Relaxed structures from a DFT study of interstitial Ta in ZrSiO4 (I41/amd)

They can include metastable forms and reference structures, such as a clean host or a free molecule. Learned potentials proposed many of the starting structures, and made any amorphous part.

A periodic cell (O168Si42TaZr42, charge +4, atomic moments summing to 0.8 μB), relaxed in r2SCAN with forces of up to 0.12 eV/Å left:
253
Lattice="-13.2452 0 5.988 -6.6226 -13.2452 0 3.3113 3.3113 14.9701" pbc="T T T"
O -4.523 -8.283 0.343
Si -3.31 -4.927 0.743
O -6.742 -10.352 1.125
O -6.722 -12.867 1.319
O -9.908 -12.805 1.828
O -3.303 -6.142 1.82
O -3.324 -3.714 1.821
Si -6.796 -11.46 2.247
Si -6.625 -4.942 2.262
Zr -3.41 -1.645 2.263
O -7.83 -8.287 2.681
O -5.391 -8.298 2.671
O -1.297 -1.735 2.651
O -5.447 -1.635 2.686
O -12.012 -11.598 3.32
O -5.403 -4.957 3.331
O -7.845 -4.945 3.334
O -7.848 -11.502 3.411
Zr -9.936 -4.976 3.748
Zr -9.964 -11.575 3.758
Si -6.607 -8.285 3.752
Zr -3.313 -4.926 3.755
Si -6.66 -1.655 3.761
O -9.939 -9.508 4.166
O -9.929 -7.067 4.169
O -3.317 -7.012 4.172
O -3.33 -2.854 4.174
O -10.026 -2.849 4.234
O -3.299 -0.42 4.171
O -13.225 -9.523 4.813
O -6.559 -9.535 4.8
O -13.244 -7.092 4.813
O -6.615 -7.072 4.827
O -6.606 -2.871 4.833
O -6.643 -0.431 4.832
O -0.048 -0.399 4.758
Zr -13.202 -11.588 5.232
Si -9.927 -8.292 5.241
Zr -13.247 -5.044 5.21
Zr -6.615 -4.973 5.247
Si -3.286 -1.638 5.244
Zr -6.664 -11.576 5.342
Si -9.914 -1.61 5.261
O -15.343 -11.438 5.548
O -11.15 -11.604 5.678
O -8.716 -11.598 5.694
O -11.166 -5.034 5.663
O -8.717 -5.004 5.666
O -4.529 -4.955 5.678
O -2.09 -4.955 5.668
O -17.852 -11.843 6.212
O -15.332 -8.273 6.305
O -11.147 -8.305 6.313
O -8.698 -8.314 6.303
O -4.533 -8.234 6.334
O -8.683 -1.733 6.322
O -4.498 -1.636 6.315
O -2.057 -1.65 6.303
O -11.132 -1.458 6.42
Si -16.356 -11.394 6.748
Zr -13.234 -8.299 6.741
Si -9.941 -5.096 6.715
Si -3.305 -4.96 6.749
Zr -13.479 -1.838 6.662
Zr -6.525 -1.662 6.725
Si -9.935 -11.615 6.76
Zr -6.616 -8.257 6.756
O -13.262 -10.391 7.169
O -6.611 -10.377 7.174
O -13.248 -6.217 7.159
O -6.625 -6.178 7.169
O -13.224 -3.789 7.163
O -6.622 -3.738 7.174
O -6.63 0.43 7.173
O 0.022 0.443 7.166
O -9.929 -10.398 7.821
O -9.925 -6.273 7.815
O -3.306 -6.176 7.827
O -9.975 -3.876 7.798
O -3.296 -3.738 7.816
O -3.293 0.411 7.82
O -9.527 0.547 7.778
O -16.41 -10.275 7.88
Ta -11.403 0.04 7.894
Si -13.192 -11.6 8.248
Zr -9.925 -8.339 8.239
Zr -16.542 -8.172 8.24
Si -13.24 -5.018 8.246
Si -6.617 -4.962 8.246
Zr -3.301 -8.259 8.256
Zr -9.616 -1.98 8.268
Zr -3.25 -1.666 8.253
Si 0.018 1.654 8.259
O -14.462 -8.268 8.67
O -12.021 -8.308 8.66
O -7.83 -8.288 8.661
O -5.389 -8.27 8.675
O -7.705 -1.661 8.689
O -5.317 -1.653 8.661
O -1.177 -1.655 8.66
O -12.125 -1.639 8.659
O -18.588 -11.678 9.076
O -11.977 -11.598 9.309
O -14.464 -4.969 9.305
O -12.016 -4.989 9.307
O -5.4 -4.968 9.32
O -7.851 -4.947 9.305
O -1.203 1.646 9.317
O 1.233 1.664 9.324
O -14.389 -11.573 9.369
Si -13.236 -8.287 9.736
Si -6.614 -8.278 9.739
Zr -3.301 -4.962 9.741
Si 0.039 -1.65 9.738
Zr -3.278 1.631 9.746
Zr -9.931 -5.072 9.766
Si -13.387 -1.677 9.762
Si -6.484 -1.652 9.771
Zr -16.367 -11.413 9.858
O -10.104 -0.438 9.952
O -9.919 -9.53 10.165
O -16.554 -9.434 10.202
O -9.93 -7.102 10.162
O -3.253 -7.056 10.193
O -9.876 -2.895 10.163
O -3.287 -2.879 10.169
O -3.277 -0.445 10.172
O -13.245 -9.504 10.814
O -6.609 -9.494 10.815
O -13.232 -7.063 10.803
O -6.622 -7.059 10.813
O -13.262 -2.882 10.805
O -6.567 -2.871 10.823
O -6.547 -0.419 10.81
O 0.031 -0.434 10.809
Si -9.931 -8.318 11.238
Zr -13.246 -4.99 11.237
Zr -6.607 -4.969 11.239
Si -3.293 -1.663 11.245
Si -9.973 -1.606 11.168
Zr 0.005 1.656 11.235
Si -3.259 -8.277 11.257
Si -16.558 -8.196 11.265
Zr -6.539 1.664 11.269
O -17.75 -11.581 11.601
O -11.142 -4.972 11.643
O -8.707 -5 11.647
O -15.324 -11.578 11.684
O -4.518 -4.968 11.666
O -2.076 -4.95 11.655
O -4.502 1.652 11.66
O -2.074 1.653 11.666
O 2.091 1.674 11.677
O -11.177 -1.617 12.241
O -8.728 -1.524 12.206
O -11.151 -8.292 12.302
O -8.711 -8.288 12.307
O -4.498 -8.273 12.32
O -15.331 -8.237 12.314
O -4.519 -1.655 12.314
O -2.079 -1.663 12.318
Si -16.577 -11.574 12.747
Zr -13.237 -8.273 12.724
Zr -6.641 -8.272 12.711
Si -9.924 -4.962 12.723
Si -3.293 -4.952 12.726
Zr -13.232 -1.675 12.745
Zr -6.615 -1.65 12.729
Zr 0.003 -1.658 12.727
Si -3.29 1.658 12.739
O -13.238 -6.183 13.147
O -13.228 -3.747 13.147
O -6.639 -3.743 13.148
O -0.036 0.436 13.149
O -13.237 -10.368 13.16
O -6.65 -10.359 13.152
O -6.597 -6.19 13.161
O -6.617 0.444 13.155
O -16.578 -10.35 13.801
O -9.94 -10.367 13.803
O -9.931 -6.173 13.802
O -3.271 -6.187 13.794
O -9.913 -3.718 13.764
O -3.3 -3.744 13.814
O -9.963 0.449 13.8
O -3.313 0.441 13.81
Zr -9.928 -8.271 14.215
Zr -3.378 -8.235 14.183
Si -13.233 -4.966 14.224
Si -6.617 -4.96 14.224
Zr -9.921 -1.642 14.205
Zr -3.31 -1.638 14.229
Si -6.636 1.658 14.233
Si -0.098 1.66 14.199
O -14.454 -8.282 14.639
O -12.011 -8.275 14.638
O -7.832 -8.274 14.642
O -11.999 -1.652 14.635
O -7.842 -1.641 14.63
O -1.216 -1.646 14.649
O -5.389 -8.312 14.654
O -5.405 -1.645 14.653
O -14.451 -4.962 15.299
O -12.014 -4.959 15.294
O -7.832 -4.965 15.3
O -5.393 -4.949 15.294
O 1.129 1.642 15.277
O -7.857 1.656 15.305
O -5.427 1.655 15.315
O -1.276 1.672 15.304
Si -13.232 -8.281 15.693
Si -6.629 -8.278 15.72
Zr -9.925 -4.96 15.713
Zr -3.314 -4.9 15.722
Si -6.629 -1.647 15.721
Zr -9.937 1.664 15.737
Zr -3.358 1.661 15.722
O -9.917 -9.501 16.135
O -9.901 -7.056 16.133
O -9.925 -2.87 16.129
O -9.923 -0.425 16.149
O -16.51 -9.493 16.176
O -3.307 -2.855 16.161
O -3.315 -0.418 16.156
O -13.235 -9.495 16.782
O -13.227 -7.065 16.779
O -6.596 -7.063 16.793
O -13.222 -2.871 16.794
O -6.626 -2.865 16.797
O -6.638 -0.43 16.809
Si -9.898 -8.277 17.189
Zr -6.621 -4.957 17.214
Zr -13.242 -4.944 17.205
Si -9.929 -1.657 17.207
Zr -6.645 1.644 17.222
O -11.158 -5 17.647
O -8.71 -4.975 17.636
O -8.711 1.689 17.676
O -4.578 1.652 17.676
O -11.119 -8.286 18.255
O -11.144 -1.673 18.29
O -8.717 -1.664 18.294
O -15.308 -8.294 18.386
Zr -13.16 -8.26 18.596
Si -9.929 -4.996 18.704
Si -9.938 1.674 18.727
O -13.236 -3.757 19.134
O -13.314 -6.223 19.168
O -6.604 2.939 19.194
O -9.95 0.424 19.789
O -9.954 2.857 19.86
Si -13.249 -4.967 20.209
O -12.014 -1.626 20.64

A periodic cell (O64Si16TaZr16, charge +3), relaxed in r2SCAN with forces of up to 0.39 eV/Å left:
97
Lattice="6.6226 -6.6226 5.988 6.6226 6.6226 5.988 -6.6226 -6.6226 5.988" pbc="T T T"
O 1.256 -1.792 2.609
O -1.199 -2.051 2.712
Si 0.127 -1.913 3.718
Zr 3.369 1.65 3.734
O 3.303 -0.453 4.143
O 3.303 -2.893 4.163
O -0.216 -0.412 4.416
O 0.133 -2.908 4.932
Si 3.306 -1.665 5.228
Zr 0.007 -5.023 5.253
O -4.554 -5.043 5.671
O -2.089 -4.954 5.66
O 2.104 -5.02 5.654
O 4.576 -4.934 5.672
O 2.108 1.588 5.654
O 4.552 1.622 5.653
O 4.531 -1.69 6.297
O 2.063 -1.6 6.283
Si -3.314 -4.975 6.729
Si 3.32 -4.929 6.7
Zr 6.635 -1.626 6.697
Si 3.334 1.573 6.714
Zr 6.707 4.816 6.653
Zr 0.015 -1.724 6.836
O 6.765 -3.723 7.028
O 0.003 -6.202 7.145
O 6.644 2.817 7.119
O 0.014 -3.769 7.205
O 6.63 0.409 7.161
O 6.452 -6.204 7.459
O -3.319 -6.187 7.813
O 3.401 -6.205 7.765
O -3.317 -3.744 7.791
O 3.236 -3.741 7.795
O 3.361 0.384 7.8
O 3.294 2.776 7.793
Zr 3.173 -8.479 8.176
Zr -3.26 -8.287 8.22
Si -0.006 -5.005 8.238
Si 6.764 -4.73 8.23
Zr 3.337 -1.645 8.216
Si 6.639 1.621 8.233
O -1.222 -8.273 8.634
O 1.187 -8.243 8.629
O 5.429 -1.701 8.633
O 7.864 -1.687 8.65
O -1.197 -1.64 8.675
O 1.234 -1.625 8.676
Ta 5.093 -6.65 8.894
O 5.424 -4.634 9.234
O -1.211 -5.004 9.31
O 1.204 -5.033 9.315
O 7.882 -4.855 9.345
O 5.426 1.671 9.308
O 7.859 1.663 9.295
Si -0.02 -8.273 9.707
Si 6.641 -1.65 9.711
Zr 3.333 1.622 9.729
Zr 9.947 1.645 9.702
Zr 3.193 -4.805 9.789
Si 0.018 -1.637 9.751
O 3.413 -7.063 10.14
O 3.366 -0.41 10.141
O 3.23 -9.528 10.159
O 10.004 -2.885 10.161
O 3.298 -2.807 10.153
O 9.968 -0.44 10.159
O 0.009 -9.508 10.739
O -0.008 -7.072 10.796
O 0.037 -2.896 10.785
O 6.638 -2.852 10.818
O 6.632 -0.438 10.784
O 0.007 -0.451 10.872
Zr 0.019 -11.554 11.114
Si 3.33 -8.317 11.232
Zr -0.001 -5.013 11.223
Si 9.98 -1.661 11.226
Si 3.34 -1.599 11.227
Zr 6.69 -4.858 11.285
O 4.555 -4.976 11.601
O 2.1 -4.946 11.67
O 4.58 -8.318 12.267
O 2.109 -8.224 12.279
O 8.725 -1.71 12.267
O 2.113 -1.612 12.284
O 4.553 -1.645 12.29
O 11.184 -1.648 12.347
Si 3.352 -4.979 12.716
Zr 6.619 -1.644 12.706
O 6.629 -6.206 13.054
O 6.659 -3.758 13.145
O 3.344 -6.2 13.781
O 3.367 -3.753 13.777
Zr 3.324 -8.283 14.223
Si 6.639 -5.017 14.178
O 5.426 -5.013 15.257
O 7.855 -5.031 15.255

A periodic cell (O64Si16TaZr16, charge -1), relaxed in r2SCAN with forces of up to 0.46 eV/Å left:
97
Lattice="6.6226 -6.6226 5.988 6.6226 6.6226 5.988 -6.6226 -6.6226 5.988" pbc="T T T"
O -1.237 -1.654 2.662
O 1.2 -1.655 2.707
Zr 3.332 1.677 3.727
Si -0.04 -1.625 3.763
O 3.296 -2.859 4.126
O 3.281 -0.418 4.164
O -0.02 -0.358 4.779
O -0.199 -2.744 4.931
Si 3.223 -1.666 5.205
Zr -0.014 -4.858 5.303
O -4.54 -4.962 5.646
O 4.474 1.754 5.598
O 2.095 -5.035 5.691
O 4.556 -5.006 5.677
O -2.112 -4.946 5.68
O 2.095 1.673 5.655
O 2.003 -1.656 6.269
O 4.401 -1.705 6.3
Zr 6.464 -1.707 6.629
Si -3.337 -4.959 6.73
Si 3.332 -4.994 6.716
Si 3.317 1.668 6.725
Zr 6.629 4.927 6.748
Zr -0.037 -1.599 6.76
O 6.634 -3.788 7.11
O 6.099 0.404 7.082
O 0.023 -6.179 7.187
O 6.663 -6.234 7.154
O 0.035 -3.729 7.218
O 6.62 2.84 7.188
O -3.323 -6.185 7.793
O 3.34 -6.195 7.824
O -3.319 -3.762 7.824
O 3.292 -3.765 7.792
O 3.29 0.437 7.777
O 3.328 2.882 7.797
Zr 3.309 -8.282 8.219
Zr -3.322 -8.238 8.237
Si 6.647 -4.99 8.183
Zr 3.281 -1.653 8.204
Si 0.035 -4.97 8.273
Si 6.722 1.662 8.375
O -1.226 -8.251 8.594
O 1.226 -8.294 8.633
O 7.783 -1.518 8.562
O -1.178 -1.67 8.684
O 5.339 -1.71 8.677
O 1.234 -1.645 8.659
O 5.421 -4.962 9.234
O -1.218 -4.976 9.297
O 1.254 -4.997 9.347
O 7.862 -4.95 9.268
O 5.398 1.62 9.356
Zr 9.776 1.646 9.615
O 7.704 2.269 9.612
Si -0.019 -8.3 9.671
Zr 3.351 -4.948 9.669
Si 6.591 -1.583 9.693
Zr 3.33 1.645 9.722
Si 0.037 -1.676 9.752
O 3.311 -9.501 10.122
O 3.243 -2.875 10.139
O 3.284 -0.435 10.14
O 9.922 -0.425 10.112
O 3.32 -7.042 10.211
O 9.9 -2.855 10.152
O -0.063 -9.527 10.725
O -0.031 -7.087 10.731
O 6.716 -2.817 10.743
O 0.034 -2.888 10.825
O 0.029 -0.453 10.807
O 6.63 -0.37 10.771
Zr -0.03 -11.609 11.185
Si 3.33 -8.32 11.217
Zr 6.705 -4.92 11.164
Si 3.296 -1.652 11.209
Si 9.932 -1.627 11.212
Zr -0.065 -5.008 11.309
O 4.659 -4.743 11.493
O 2.229 -4.946 11.78
O 4.546 -1.641 12.237
O 2.075 -8.395 12.275
O 4.509 -8.331 12.319
O 2.104 -1.667 12.316
O 8.725 -1.615 12.293
O 11.157 -1.642 12.275
Si 3.623 -4.81 12.686
Zr 6.625 -1.617 12.682
O 6.641 -6.141 13.118
O 6.63 -3.71 13.127
Ta 1.643 -6.419 13.175
O 3.817 -6.16 13.585
O 3.459 -3.67 13.786
Zr 3.383 -8.295 14.248
Si 6.625 -4.934 14.21
O 7.859 -4.958 15.265
O 5.412 -4.946 15.288

A periodic cell (O64Si16TaZr16, charge -3), relaxed in r2SCAN with forces of up to 0.52 eV/Å left:
97
Lattice="6.6226 -6.6226 5.988 6.6226 6.6226 5.988 -6.6226 -6.6226 5.988" pbc="T T T"
O 1.243 -1.698 2.644
O -1.17 -1.984 2.738
Zr 3.251 1.653 3.721
Si 0.082 -1.806 3.774
O 3.207 -2.851 4.107
O 3.301 -0.433 4.142
O 0.134 -3.024 4.836
O 0.097 -0.602 4.862
Si 3.304 -1.661 5.205
Zr 0.114 -5.119 5.259
O 4.547 -4.668 5.463
O -4.483 -4.978 5.639
O 2.106 1.551 5.629
O 2.226 -5.103 5.688
O -2.038 -4.976 5.664
O 4.549 1.625 5.673
O 4.551 -1.688 6.235
O 2.124 -1.644 6.309
Si -3.276 -4.968 6.718
Zr 0.044 -1.717 6.733
Zr 6.634 -1.666 6.725
Si 3.306 1.579 6.706
Zr 6.679 4.912 6.695
Si 3.562 -5.032 6.797
O 6.731 -6.263 7.056
O 6.695 -3.733 7.085
O 6.677 0.412 7.129
O 0.006 -6.236 7.177
O 0.041 -3.808 7.166
O 6.711 2.816 7.153
O 3.178 -3.692 7.743
O -3.299 -6.196 7.779
O -3.303 -3.744 7.789
O 3.309 0.383 7.79
O 3.279 2.782 7.786
O 2.877 -6.239 7.961
Zr -3.317 -8.29 8.209
Ta 4.995 -6.525 8.194
Si -0.007 -5.006 8.248
Zr 3.345 -1.681 8.2
Si 6.657 1.598 8.23
Zr 3.15 -8.426 8.279
Si 6.343 -4.658 8.42
O -1.236 -1.723 8.644
O 1.213 -1.669 8.644
O 5.414 -1.426 8.564
O -1.297 -8.313 8.693
O 1.122 -8.329 8.674
O 7.817 -1.798 8.662
O -1.259 -5.001 9.283
O 7.835 -4.859 9.25
O 5.424 1.629 9.279
O 7.869 1.551 9.311
O 1.156 -4.944 9.374
O 5.697 -3.555 9.511
Zr 3.325 -4.857 9.646
Si -0.075 -8.317 9.742
Si 6.537 -1.947 9.736
Si -0.011 -1.693 9.7
Zr 3.344 1.623 9.72
Zr 9.976 1.665 9.742
O 3.571 -7.102 10.084
O 3.225 -2.802 10.126
O 9.969 -0.459 10.145
O 3.235 -9.541 10.192
O 9.993 -2.882 10.223
O 3.336 -0.4 10.172
O 0.022 -9.53 10.788
O -0.032 -7.082 10.787
O -0.023 -2.898 10.796
O 6.532 -0.574 10.767
O -0.01 -0.473 10.754
Zr 6.62 -4.976 11.108
O 7.1 -2.839 11.06
Zr 0.024 -11.626 11.242
Si 3.377 -8.28 11.209
Zr 0.014 -5.001 11.228
Si 3.332 -1.629 11.214
Si 9.956 -1.633 11.263
O 4.548 -4.946 11.605
O 2.095 -5.031 11.664
O 4.571 -8.365 12.289
O 2.134 -8.185 12.253
O 4.553 -1.719 12.27
O 2.125 -1.644 12.286
O 8.772 -1.604 12.36
O 11.171 -1.556 12.377
Si 3.34 -4.999 12.692
Zr 6.658 -1.717 12.723
O 6.634 -6.246 13.127
O 6.587 -3.772 13.217
O 3.376 -6.225 13.762
O 3.317 -3.776 13.769
Zr 3.287 -8.29 14.23
Si 6.643 -5.038 14.203
O 5.427 -5.063 15.267
O 7.865 -5.026 15.285

A periodic cell (O64Si16TaZr16, charge +5), relaxed in r2SCAN with forces of up to 0.27 eV/Å left:
97
Lattice="6.6226 -6.6226 5.988 6.6226 6.6226 5.988 -6.6226 -6.6226 5.988" pbc="T T T"
Ta 1.731 0.082 1.825
O -1.256 -1.761 2.642
O 1.145 -1.577 2.637
Si -0.118 -1.668 3.78
Zr 3.5 1.783 3.844
O 3.131 -0.453 3.97
O 3.374 -2.894 4.189
O 0.017 -2.883 4.804
O -0.047 -0.394 4.765
Zr 0.034 -4.975 5.221
Si 3.253 -1.603 5.202
O -2.115 -4.853 5.525
O 2.113 1.642 5.576
O 2.09 -4.968 5.68
O 4.515 -5.023 5.66
O 4.558 1.671 5.676
O -4.645 -5.211 6.205
O 4.506 -1.513 6.226
O 2.056 -1.635 6.282
Zr 6.379 4.754 6.627
Si -3.118 -4.815 6.726
Zr 6.595 -1.617 6.734
Si 3.286 1.658 6.707
Si 3.302 -4.955 6.758
Zr -0.02 -1.66 6.758
O -0.037 -6.188 7.141
O 6.431 -3.72 7.093
O 6.656 0.424 7.144
O 6.706 2.837 7.139
O -0.022 -3.752 7.156
O 6.478 -6.202 7.288
O -3.004 -6.151 7.771
O 3.356 -6.166 7.836
O 3.342 -3.721 7.81
O 3.28 0.452 7.785
O 3.287 2.889 7.762
O -3.137 -3.719 7.873
Si 0.033 -4.973 8.215
Si 6.384 -4.792 8.24
Zr 3.282 -1.644 8.215
Si 6.667 1.619 8.225
Zr -2.964 -8.605 8.301
Zr 3.277 -8.248 8.256
O 1.266 -8.257 8.641
O 7.811 -1.701 8.64
O -1.1 -8.291 8.692
O 5.362 -1.676 8.658
O -1.239 -1.625 8.672
O 1.21 -1.634 8.658
O 7.882 -5.052 9.008
O 5.426 1.659 9.248
O -1.156 -5 9.341
O 1.244 -4.978 9.288
O 7.858 1.64 9.319
O 5.379 -4.853 9.431
Zr 3.384 1.677 9.596
Si 6.597 -1.675 9.72
Si -0.009 -1.635 9.721
Si 0.128 -8.289 9.765
Zr 3.274 -4.95 9.759
Zr 9.909 1.583 9.77
O 9.89 -0.438 10.144
O 3.234 -9.529 10.167
O 3.325 -7.065 10.161
O 9.881 -2.86 10.17
O 3.182 -2.841 10.223
O 3.318 -0.367 10.19
O 0.064 -9.516 10.804
O 0.063 -7.068 10.806
O -0.027 -2.896 10.779
O 6.672 -2.906 10.796
O 6.587 -0.451 10.793
O -0.02 -0.462 10.867
Zr -0.095 -11.559 11.176
Si 3.298 -8.291 11.229
Zr 0.063 -5.026 11.211
Si 3.32 -1.595 11.233
Si 9.85 -1.63 11.214
Zr 6.579 -4.958 11.347
O 2.098 -5.018 11.645
O 4.534 -4.972 11.704
O 2.086 -8.314 12.316
O 4.531 -8.29 12.287
O 4.531 -1.756 12.315
O 11.072 -1.659 12.278
O 8.683 -1.606 12.309
O 2.11 -1.387 12.427
Si 3.299 -5.054 12.721
Zr 6.673 -1.641 12.686
O 6.659 -6.172 13.174
O 6.663 -3.74 13.193
O 3.306 -6.222 13.818
O 3.236 -3.833 13.8
Zr 3.292 -8.253 14.205
Si 6.664 -4.968 14.265
O 5.399 -4.942 15.295
O 7.85 -4.985 15.396

A periodic cell (O64Si16TaZr16, charge +5), relaxed in r2SCAN with forces of up to 0.20 eV/Å left:
97
Lattice="6.6226 -6.6226 5.988 6.6226 6.6226 5.988 -6.6226 -6.6226 5.988" pbc="T T T"
O -1.25 -1.511 2.613
O 1.204 -1.472 2.733
Ta 1.556 -3.357 3.082
Si -0.174 -1.447 3.757
Zr 3.293 1.664 3.773
O 3.125 -2.882 4.141
O 3.408 -0.461 4.132
O 0.158 -2.955 4.456
O -0.101 -0.444 4.948
Zr -0.078 -5.146 5.333
Si 3.295 -1.609 5.267
O 2.118 -4.982 5.576
O -4.521 -4.955 5.657
O 4.56 -5.042 5.707
O -2.087 -4.921 5.673
O 2.104 1.598 5.671
O 4.566 1.701 5.679
O 4.527 -1.749 6.279
O 2.046 -1.636 6.284
Si 3.28 -4.985 6.747
Si -3.315 -4.881 6.713
Zr 6.628 -1.721 6.716
Si 3.327 1.629 6.742
Zr 6.57 5.069 6.664
Zr -0.005 -1.628 6.866
O 6.513 0.408 7.028
O 0.026 -3.782 7.076
O -0.032 -6.231 7.176
O 6.659 -6.18 7.15
O 6.644 -3.764 7.182
O 6.814 2.931 7.594
O 3.251 -6.215 7.795
O -3.28 -6.104 7.784
O 3.292 -3.762 7.8
O -3.356 -3.728 7.822
O 3.34 0.396 7.797
O 3.334 2.842 7.827
Zr -3.066 -8.014 8.104
Si 0.001 -4.961 8.205
Zr 3.319 -1.68 8.25
Si 6.45 1.415 8.219
Zr 3.276 -8.297 8.251
Si 6.623 -4.976 8.259
O -1.181 -8.397 8.645
O 1.232 -8.318 8.643
O 5.409 -1.665 8.649
O 7.847 -1.626 8.644
O -1.224 -1.729 8.701
O 1.211 -1.704 8.689
O -1.227 -4.953 9.268
O 1.21 -4.968 9.284
O 5.399 -5.012 9.32
O 7.839 -5.047 9.33
O 7.812 1.379 9.259
O 5.373 1.472 9.371
Si 0.042 -8.338 9.727
Zr 3.314 -4.98 9.723
Si 6.629 -1.703 9.713
Zr 3.279 1.636 9.718
Si 0.002 -1.717 9.77
Zr 10.211 1.311 9.858
O 3.344 -9.505 10.146
O 9.893 -2.95 10.148
O 3.34 -7.057 10.174
O 3.292 -2.899 10.162
O 9.981 -0.583 10.19
O 3.283 -0.448 10.163
O -0.014 -7.1 10.749
O 0.034 -9.533 10.816
O 6.648 -2.915 10.789
O 6.651 -0.506 10.829
O -0.038 -0.449 10.799
O 0.026 -2.899 10.899
Zr -0.012 -5.054 11.101
Si 3.331 -8.291 11.229
Si 3.289 -1.675 11.214
Zr 0.071 -11.578 11.263
Zr 6.619 -4.951 11.258
Si 9.94 -1.806 11.265
O 2.036 -5.024 11.687
O 4.515 -4.891 11.706
O 4.568 -8.361 12.295
O 2.108 -8.268 12.3
O 11.165 -1.762 12.308
O 8.725 -1.717 12.311
O 4.559 -1.643 12.265
O 2.119 -1.651 12.361
Si 3.276 -5.032 12.716
Zr 6.69 -1.728 12.704
O 6.668 -3.77 13.146
O 6.607 -6.204 13.21
O 3.405 -6.2 13.838
O 3.073 -3.771 13.855
Zr 3.298 -8.342 14.193
Si 6.678 -4.967 14.23
O 7.86 -4.99 15.318
O 5.454 -4.898 15.31

A periodic cell (O64Si16TaZr16, charge +2, atomic moments summing to 0.8 μB), relaxed in r2SCAN with forces of up to 0.34 eV/Å left:
97
Lattice="6.6226 -6.6226 5.988 6.6226 6.6226 5.988 -6.6226 -6.6226 5.988" pbc="T T T"
O -1.244 -1.707 2.661
O 1.164 -1.672 2.67
Si -0.044 -1.687 3.74
Zr 3.326 1.634 3.736
O 3.31 -2.914 4.114
O 3.317 -0.469 4.172
O -0.03 -2.902 4.805
O -0.036 -0.466 4.805
Zr -0.017 -4.965 5.218
Si 3.313 -1.711 5.223
O -2.092 -4.996 5.645
O 2.101 -4.999 5.641
O 4.543 -4.984 5.562
O 2.137 1.597 5.609
O -4.519 -4.992 5.71
O 4.536 1.634 5.663
O 2.086 -1.719 6.285
O 4.527 -1.716 6.299
Si -3.283 -4.985 6.744
Si 3.349 -4.992 6.686
Zr -0.011 -1.692 6.723
Zr 6.607 -1.681 6.733
Si 3.319 1.622 6.729
Zr 6.606 4.924 6.73
O -0.045 -6.127 7.123
O -0.023 -3.728 7.137
O 6.623 2.833 7.131
O 6.598 -6.206 7.19
O 6.589 -3.78 7.174
O 6.625 0.392 7.158
O -3.287 -6.187 7.828
O 3.365 -6.208 7.765
O -3.285 -3.767 7.805
O 3.344 -3.785 7.776
O 3.288 0.402 7.792
O 3.291 2.834 7.809
Zr 3.339 -8.313 8.225
Si -0.018 -4.933 8.208
Zr 3.297 -1.686 8.206
Si 6.6 1.623 8.211
Zr -3.425 -8.224 8.275
Si 6.595 -4.986 8.264
O -1.168 -8.403 8.579
O -1.224 -1.648 8.635
O 1.272 -8.189 8.678
O 7.828 -1.767 8.676
O 1.219 -1.668 8.656
O 5.381 -1.684 8.662
O 1.218 -4.97 9.237
O -1.223 -4.959 9.292
O 7.84 -4.973 9.306
O 5.389 1.627 9.287
O 7.806 1.648 9.312
O 5.398 -4.982 9.363
Zr 3.274 -5.008 9.649
Si 0.032 -8.321 9.716
Si -0.012 -1.66 9.719
Si 6.597 -1.705 9.734
Zr 3.34 1.633 9.736
Zr 9.841 1.597 9.724
O 3.365 -7.069 10.145
O 9.965 -2.904 10.141
O 3.302 -0.455 10.122
O 9.987 -0.456 10.142
O 3.295 -9.525 10.15
O 3.273 -2.93 10.184
O 0.024 -9.565 10.761
O -0.089 -7.103 10.771
O 0.008 -2.888 10.783
O -0.075 -0.426 10.783
O 6.68 -0.442 10.759
O 6.528 -2.897 10.872
Si 3.302 -8.297 11.215
Zr -0.057 -4.993 11.176
Zr 6.714 -5.04 11.205
Si 3.228 -1.654 11.187
Si 10.009 -1.683 11.201
Zr 0.057 -11.624 11.33
O 2.003 -5.16 11.513
O 4.465 -4.988 11.835
O 2.066 -8.301 12.271
O 4.51 -8.282 12.301
O 8.812 -1.663 12.281
O 11.2 -1.708 12.288
O 2.041 -1.595 12.276
O 4.484 -1.641 12.263
Si 3.049 -5.153 12.693
Zr 6.815 -1.503 12.682
O 6.747 -6.229 13.109
O 7.069 -3.78 13.22
Ta 4.994 -3.435 13.179
O 2.957 -3.808 13.649
O 3.129 -6.265 13.828
Zr 3.298 -8.346 14.215
Si 6.827 -5.073 14.213
O 5.308 -4.761 14.813
O 7.829 -5.125 15.429
